Formula	Symmetry	System	Method	Remark	Highest zone-center phonon [cm⁻¹]	measured
SrO	P42/mnm	on the lattice of BaO	WC	without LO-TO splitting	365	unstrained SrO (Fm-3m): highest zone-centre phonon = 224 cm⁻¹
Ti<sub>2</sub>AgAl<sub>3</sub>	P3m1	-	PET-OMAD-S (machine-learned potential)	without LO-TO splitting	319	-
ZnIn<sub>2</sub>S<sub>2</sub>Se<sub>2</sub>	P1	-	DFT-HSE06	without LO-TO splitting	319	-
GaY<sub>2</sub>Ag	Fm-3m	-	DFT-PBEsol	without LO-TO splitting	155	-
AgAuIn<sub>2</sub>Bi<sub>2</sub>	F222	-	PET-MAD-S 1.6 (machine-learned potential)	without LO-TO splitting	139	-
La2Cu2GeZn	P-6m2	-	PET-OMat-S (machine-learned potential)	without LO-TO splitting	200	-
In<sub>3</sub>GaN<sub>2</sub>As<sub>2</sub>	Cm	+0.5% equibiaxial strain in (010)	PET-MAD-S 1.6+D3(BJ) (machine-learned potential)	without LO-TO splitting	533	-
NiAlP	F-43m	-	DFT (LDA)	without LO-TO splitting	326	-